Calculated properties

Within DFT-r2SCAN, trigonal PrGeBO₅ (P3₁) is found to have a shear modulus G of 71 GPa and a Young's modulus of 183 GPa.
Within DFT-r2SCAN, ZrGa2 (Imma) is found to have a shear modulus G of 76 GPa and a Young's modulus of 189 GPa.
Within DFT-r2SCAN, Y7Ir16O45(BO3) (P31m) is found to have a shear modulus G of 54 GPa and a Young's modulus of 143 GPa.
orthorhombic Ta₂WSiTe₆ (Pnma) was studied in r2SCAN+rVV10, where its shear modulus G equals 28 GPa and its Young's modulus equals 69 GPa.
Within r2SCAN+rVV10, Sc32RuBi15Sb16 (Pm-3m) is found to have a shear modulus G of 38 GPa and a Young's modulus of 96 GPa.
monoclinic Ti₈O₁₅ (C2/m) was studied in DFT-r2SCAN, where its shear modulus G equals 50 GPa and its Young's modulus equals 125 GPa.
Within DFT-PBEsol, tetragonal VPt₈ (I4/mmm) is found to have a shear modulus G of 100 GPa and a Young's modulus of 270 GPa.
trigonal PbMnTeO₆ (P312) was studied in r2SCAN+U, where its shear modulus G equals 51 GPa and its Young's modulus equals 133 GPa.
Within DFT-r2SCAN, rhombohedral YGe₃ (R3̄m) is found to have a shear modulus G of 24 GPa and a Young's modulus of 63 GPa.
tetragonal Co₅Pd₁₀B (I4) was studied in DFT-r2SCAN, where its shear modulus G equals 55 GPa and its Young's modulus equals 150 GPa.
YBi2ScO8 (C2/c) was studied in DFT-r2SCAN, where its shear modulus G equals 66 GPa and its Young's modulus equals 170 GPa.
orthorhombic PrClF₂ (Pnma) was studied in r2SCAN+rVV10, where its shear modulus G equals 33 GPa and its Young's modulus equals 84 GPa.
Within DFT-PBEsol, orthorhombic BaIrSi (Cmce) is found to have a shear modulus G of 23 GPa and a Young's modulus of 63 GPa.
Within DFT-r2SCAN, Ta2PtAl3 (P63/mmc) is found to have a shear modulus G of 120 GPa and a Young's modulus of 299 GPa.
Within DFT-r2SCAN, CdAl3SiP5 (P21) is found to have a shear modulus G of 47 GPa and a Young's modulus of 119 GPa.
Within r2SCAN+rVV10, Si3S5 (P-1) is found to have a shear modulus G of 6 GPa and a Young's modulus of 16 GPa.
Y2Se2S (Pnma) was studied in r2SCAN+rVV10, where its shear modulus G equals 37 GPa and its Young's modulus equals 96 GPa.
Within DFT-PBEsol, rhombohedral Fe₃NiSi₄ (R3) is found to have a shear modulus G of 130 GPa and a Young's modulus of 329 GPa.
Within DFT-PBEsol, YTa3C4 (R-3m) is found to have a shear modulus G of 200 GPa and a Young's modulus of 484 GPa.
MnFeIr2 (Cmcm) was studied in DFT-r2SCAN, where its shear modulus G equals 74 GPa and its Young's modulus equals 199 GPa.
Within DFT-r2SCAN, cubic IrPtZn₂ (Fm3̄m) is found to have a shear modulus G of 84.5 GPa and a Young's modulus of 225 GPa.
trigonal La₆Rh₅ (P3̄1m) was studied in DFT (LDA), where its shear modulus G equals 25 GPa and its Young's modulus equals 68 GPa.
Within DFT-r2SCAN, w-BN (P63mc) is found to have a shear modulus G of 405 GPa and a Young's modulus of 903 GPa. Experimentally, BN (zincblende, F-43m) has a shear modulus of 399 GPa (single crystal, Brillouin scattering). Experimentally, BN (α, P63/mmc) has a Young's modulus of 33.73 GPa (ceramic, 298 K, hot-pressed, perpendicular to pressing direction).
Within DFT-r2SCAN, orthorhombic YZr₃₆Ni₁₁N₁₂ (Pmm2) is found to have a shear modulus G of 79 GPa and a Young's modulus of 203 GPa.